DFT (PBEsol) predicts that Ga2 N7 Sc4 Y1 (Cm, monoclinic) has a formation energy from the elements of -1.45 eV atom⁻¹.

DFT (PBEsol) gives a neutral Si vacancy defect (Vac_Si) (site 2 of 2) in Ge1 O8 Si3 (C2/m, monoclinic) (36-atom supercell, referenced to the pure elements) an E_f of 14.51 eV.

DFT (PBE) predicts that a neutral Ba vacancy (4-fold site) in Ba3Au2 (R-3) (30-atom cell, Ba-rich) (remark: doubtful: it includes the strain energy of another functional's geometry) has an E_f of 1.94 eV.

DFT (PBEsol) gives a neutral N vacancy defect (Vac_N) in alpha-Li3N (Li-rich environment, 32 atoms per supercell) an E_f of 1.03 eV.

DFT (PBEsol) predicts that C substituting for N in ScTaN2 (P63/mmc) (1 in 16) has a density of states N(E) averaged over approximately E_F ± 0.4 eV of 0.147 states/eV per atom.

DFT (PBEsol) predicts that an Al4 Au1 Cu1(110) slab (Cmme, orthorhombic) (thickness t = 6.6 Å) has a surface formation energy of 1.05 J/m².

DFT (r2SCAN) gives Co1 Fe5 (Cmmm, orthorhombic) a density of states N(E) averaged over approximately E_F ± 0.2 eV of 0.533 states/eV per atom, a spin polarization ratio near the Fermi energy of -52.46 % and a largest atomic spin magnetic moment of 2.804 μB.

PET-OMat-S (machine-learned potential) gives Al1 Bi1 V1 (P3112, trigonal) a formation energy from the elements of 0.26 eV atom⁻¹.

MACE-MPA-0 (machine-learned potential) gives a Co1 Pt1 Si4(11-20) slab (R-3m, rhombohedral) (thickness t = 5.9 Å) a surface formation energy of 1.35 J/m².

DFT (PBEsol) gives a Ge1 Si3 Sn2(11-20) slab (P3m1, trigonal) (film thickness: 8.2 Å, termination: H) a CBM depth below vacuum of 3.57 eV.

DFT (PBE) predicts that Si on the Ga site (Si_Ga) in α-Ga2O3 (R-3c, rhombohedral) (sublattice concentration 1/16) has a calculated largest eigenvalue gap in the neighborhood of the Fermi level of 2.266 eV and a calculated energy separation between the highest filled and lowest empty states of 0.000 eV. In the lab, undoped Ga2O3 (α, corundum, R-3c) shows a band gap of 5.1 eV.

PBE+D3(BJ) predicts that an isolated sheet of Br1 In1 Sb2 Se4 (C2/m, monoclinic) (2L) has a cleavage energy E_cl of 0.49 J/m².

hybrid DFT (HSE06) predicts that an isolated sheet of Cr1 Nb1 Se4 (Pmn21, orthorhombic) (2L) (remark: doubtful: this k-mesh is coarse for a metal) has a work function φ of 5.61 eV.

DFT (PBE) predicts that Ag2 F5 Li3 (Immm, orthorhombic) (remark: doubtful: it includes the strain energy of another functional's geometry) has a formation energy from the elements of -2.32 eV atom⁻¹.

DFT (LDA) gives a neutral Zn vacancy (site 2 of 3) in Mg3Zn3S5Se (P3m1) (48-atom cell, from the pure elements) (remark: doubtful: it includes the strain energy of another functional's geometry) an E_f of 4.34 eV.

DFT (r2SCAN) predicts that P on the Sb site (P_Sb) (next to 1 Al and 3 Ga) in Al2 Ga1 Sb3 (P3m1, trigonal) (sublattice concentration 1/12) has a unit-cell edge length a of 4.325 angstrom, a unit cell dimension c of 10.56 angstrom, an average distance from the dopant site to its 4 nearest neighbors of 2.457 angstrom and a volume change per atom of -2.743 %.

DFT (PBE) gives Ga on the Al site (Ga_Al) in Al1 O3 Sc1 (R32, rhombohedral) (sublattice concentration 1/8) a unit-cell edge length a of 5.123 angstrom, a unit cell dimension c of 13.76 angstrom, an average distance from the dopant site to its 6 nearest neighbors of 2.045 angstrom and a volume change per atom of 0.847 %.

DFT (PBEsol) predicts that the (110) surface of RuFe2Ni (P4/mmm) (4.2 Å film) has a density of states N(E) averaged over approximately E_F ± 0.2 eV of 1.406 states/eV per atom, a spin polarization ratio near the Fermi energy of 7.23 % and a largest atomic spin magnetic moment of 3.112 μB.

hybrid DFT (HSE06) predicts that the (010) surface of In4AlAs5 (Cm) (6.5 Å film) has an IP of 5.42 eV.

HSE06@PBE predicts that Hf1 O2 (Pca21, orthorhombic) has a calculated E_g (direct) of 6.482 eV. Measurements on Hf1 O2 (monoclinic, P21/c) find a smallest direct gap of 5.61 eV (powder, 300 K, diffuse reflectance).

DFT (PBEsol) gives a Li5 Mg1(11-20) slab (P-6m2, hexagonal) (thickness t = 4.6 Å) a surface formation energy of 0.58 J/m².

hybrid DFT (HSE06) predicts that an Al1 Ga1 In1 P3(11-20) slab (P3m1, trigonal) (thickness t = 5.9 Å) has an IP of 5.89 eV.

DFT (LDA) predicts that O1 Zn1 (F-43m, cubic) (remark: doubtful: it includes the strain energy of another functional's geometry) has a formation energy from the elements of -1.69 eV atom⁻¹. Experimentally, O1 Zn1 (P63mc) has a formation enthalpy of -348.28 kJ/mol (298.15 K).

HSEsol gives Sn on the Bi site (Sn_Bi) in a sheet of Bi1 Sb1 Te3 (sublattice concentration 1/4) (remark: doubtful) a calculated largest eigenvalue gap in the neighborhood of the Fermi level of 0.647 eV, a net spin magnetic moment per cell of 0.500 μB and a largest atomic spin magnetic moment of 0.067 μB.

DFT (PBEsol) gives the (010) surface of TaMo (Cmmm) (14.0 Å film) a work function φ of 4.74 eV.

WC gives Au1 In4 (Ccce, orthorhombic) a density of states N(E) averaged over approximately E_F ± 0.4 eV of 0.411 states/eV per atom.

PET-MAD-S 1.6 (machine-learned potential) gives Al3 As4 In2 Sb1 (R3m, rhombohedral) a second-order elastic constant C44 of 26.59 GPa.

DFT (PBE) predicts that a neutral Ag interstitial (Ag_i) in Ag1 P2 (P21/c, monoclinic) (calculated in a cell of 24 atoms) has a calculated energy separation between the highest filled and lowest empty states of 0.000 eV.

DFT (PBE) predicts that an As2 Ga2 In1 Sb1(11-20) slab (P3m1, trigonal) (thickness t = 10.7 Å) has an IP of 4.77 eV.

optB88-vdW gives a Ge6 Nb1 Ta2(001) slab (C222, orthorhombic) (thickness t = 20.3 Å) a work function φ of 4.37 eV.

DFT (PBEsol) gives a neutral Ti vacancy defect (Vac_Ti) (site 2 of 2) in C2 Hg1 Pb1 Ti4 (P-6m2, hexagonal) (32-atom supercell, referenced to the pure elements) an E_f of 4.73 eV.

DFT (r2SCAN) predicts that a neutral Al vacancy defect (Vac_Al) (site 4 of 4) in Al2 In1 N3 (P3m1, trigonal) (calculated in a cell of 36 atoms) (remark: doubtful: the moment doesn't fit the electron count, so bands are partly filled on this k-mesh) has a net spin magnetic moment per cell of 2.75 μB and a largest atomic spin magnetic moment of 0.468 μB.